Simulation summary

| Formula | Space group | System | Functional | Remark | Result | experiment |
|---|---|---|---|---|---|---|
| NiDySb | F-43m | - | DFT-LDA | - | volume per atom 20 A^3/atom | volume 20.92 Å³/atom (diffraction) |
| Au4Pt | Immm | - | GGA-PBEsol | - | theoretical density 19.71 g/cm3; avg. NN distance rNN 2.832 angstrom; lattice constant a 2.893 angstrom; lattice parameter b 4.000 angstrom; cell parameter along the c axis 14.32 angstrom; average Au-site bond length (12 nearest neighbors) 2.864 angstrom | - |
| Ni4VSi10 | R-3m | - | SevenNet-0 (machine-learned potential) | - | B0 140 GPa | - |
| SnSrSe2 | Fd-3m | - | PET-MAD-S 1.6 (machine-learned potential) | - | formation energy from the elements -1.4 eV/atom | - |
| Ga3Au | Pm-3n | - | vdW-DF-cx | - | volume per atom 18 A^3/atom | - |
| Al5NP3As | Imm2 | - | r2SCAN meta-GGA | - | theoretical density 2.860 g/cm3; avg. NN distance rNN 2.260 angstrom; lattice constant a 3.763 angstrom; lattice parameter b 3.763 angstrom; cell parameter along the c axis 25.98 angstrom; average Al-site bond length (4 nearest neighbors) 2.296 angstrom | - |
| Ge3STe2 | I4/mmm | - | PET-OMAD-S (machine-learned potential) | without LO-TO splitting | highest optical phonon frequency at Γ 157 1/cm | - |
| cobalt(II) selenide (CoSe) | P63/mmc | +0.5% [0001] uniaxial strain | CHGNet 0.3.0 (machine-learned potential) | doubtful: it relaxed to a cell whose proportions differ from the given one's by over 8% | volume per atom 14 A^3/atom | unstrained CoSe (P63/mmc): volume 15.12 Å³/atom (diffraction) |